Within PBE, the (110) surface of chalcopyrite-type LiPN2 (4.8 Å thick film) is found to have an electron affinity of 2.9 eV. The (110) surface of B2 CoAl (6.0 Å thick film) was studied in PBE, where its work function equals 4.8 eV. Within r2SCAN, Bi substituting for Te in Cd3Se2Te (P-3m1) (1 in 4) is found to have a density of states within about 0.4 eV of the Fermi level of 0.203 states/eV per atom. Within PET-OMAD-S+D3(BJ) (machine-learned potential), Ga2TeSe (P-3m1) is found to have a volume of 25 Å³/atom. Within LDA, an isolated sheet of 3R-MoSe2 (R3m) (thickness of 5 layers) is found to have a theoretical band gap of 0.7 eV. In experiments on MoSe2 (3-layer polytype, R3m), the optical gap is 1.4 eV (nanostructure, 2 layers, 4 K, photoluminescence). SiGe (R-3m) was studied in HSE06, where its theoretical smallest direct gap equals 1.498 eV. Within LDA, neutral V_C (site 2 of 2) in 4H-SiC (P6_3mc) (C-rich chemical potentials, 32 atoms per supercell, biaxial ε∥ = -0.75% in (0001)) (remark: doubtful: it includes the strain energy of another functional's geometry) is found to have a defect formation energy of 4.1 eV. Within PBE+D3(BJ), an isolated sheet of ReVS3Te (Pmn2_1) (1-layer slab) is found to have a mean electron mass of 0.57 m_e. Within PBE, neutral As_i in Al4AsP3 (P-43m) (32-atom host supercell) (remark: doubtful) is found to have a theoretical widest gap near the Fermi level of 0.341 eV. Within TPSS, Hg2Mg5ZnS4Te4 (P1) (remark: doubtful) is found to have a hole mass (harmonic mean over directions) of 0.330 m_e. Within PBE+D3(BJ), Sb4S3Te3 (Cm) is found to have a volume of 28 Å³/atom. The (100) surface of Cu3In2AlO6 (C2/m) (7.0 Å thick film) was studied in PBE+U+D3(BJ), where its electron affinity equals 5.4 eV.